{"compound": "GaIn3N4", "space_group": "P-43m", "method": "revPBE", "remark": "without LO-TO splitting", "highest-frequency Γ mode without LO–TO splitting [cm-1]": 552}
{"compound": "Mg4SSe3", "space_group": "Pm", "system": "-3.6% uniaxial strain along [001]", "method": "DFT-PBEsol", "volume per atom [Å³ per atom]": 25}
{"compound": "Sr₂MgGe₂O₇ melilite", "system": "-0.5% uniaxial strain along [001]", "method": "DFT-PBEsol", "remark": "doubtful", "m_h* (harmonic average over directions) [m₀]": 5.589}
{"compound": "PbSi₅N₈", "space_group": "Pm, no. 6", "method": "DFT-PBEsol", "crystal density [g/cc]": 4.785, "mean NN distance [Å]": 1.765, "a [Å]": 7.664, "lattice constant b [Å]": 2.998, "cell parameter along the c axis [Å]": 7.876, "interaxial angle β in the conventional cell [degrees]": 118.2}
{"compound": "cobalt chloride", "system": "2D form, +1% uniaxial strain in its plane, at right angles to a shortest lattice vector", "method": "HSEsol", "ionization potential (IP) [eV]": 8.2}
{"compound": "C₅Si₁₁", "space_group": "Pm, no. 6", "method": "DFT (r2SCAN)", "near-Fermi-level density of states (DOS, window half-width ≈ 0.4 eV) [states/eV per atom]": 0.201}
{"compound": "Cu₅Hg", "space_group": "P3m1, no. 156", "method": "DFT-PBE", "calculated VBM–CBM gap [eV]": 0.0}
{"compound": "monoclinic GaInO3", "space_group": "C2/m", "method": "DFT-PBE", "E_f [eV/atom]": -1.7}
{"compound": "GeC₃O₈", "space_group": "C2, no. 5", "method": "SevenNet-l3i5 (machine-learned potential)", "E_f [eV/atom]": -1.0}
{"compound": "TaW₃", "space_group": "Pm3̄n, no. 223", "system": "+2% biaxial strain in the (110) plane, other dimensions held", "method": "DFT (r2SCAN)", "near-Fermi-level density of states (DOS, window half-width ≈ 0.2 eV) [states/eV per atom]": 0.703}
{"compound": "magnesium orthogermanate", "space_group": "P3̄m1, no. 164", "method": "PBE+U", "m_h* (harmonic average over directions) [m₀]": 4.746}
{"compound": "ZrSnTe₄", "system": "2D form, +0.8% biaxial strain in its plane", "method": "DFT-PBEsol", "near-Fermi-level density of states (DOS, window half-width ≈ 0.2 eV) [states/eV per atom]": 0.324, "strain-induced change in total energy [meV/atom]": 0.983, "mean in-plane stress (σ_xx + σ_yy)/2 (negative in compression) [N/m]": 0.438}
{"compound": "gamma-vanadium dihydride", "space_group": "Fm3̄m, no. 225", "method": "PW91", "Hill-averaged Poisson ratio": 0.279, "longitudinal wave speed c_L in a polycrystal [km s⁻¹]": 8.053, "polycrystalline shear wave velocity [km s⁻¹]": 4.461, "Θ_D (elastic) [K]": 805.1}
{"compound": "Mn₂AsCl", "space_group": "P4mm, no. 99", "system": "+2.4% biaxial strain in the (001) plane, other dimensions held", "method": "rev-vdW-DF2", "remark": "doubtful", "near-Fermi-level density of states (DOS, window half-width ≈ 0.4 eV) [states/eV per atom]": 0.311}
{"compound": "Li2AuIn", "space_group": "F-43m", "method": "DFT-PBEsol", "crystal density [g/cc]": 8.125, "mean NN distance [Å]": 2.786, "a [Å]": 6.433, "⟨d⟩ from the In site to its 8 NNs [Å]": 2.786, "observed": "a = 6.466 Å (diffraction)"}
{"compound": "FePtNi2", "space_group": "P2/m", "method": "SevenNet-0 (machine-learned potential)", "compression modulus [GPa]": 173}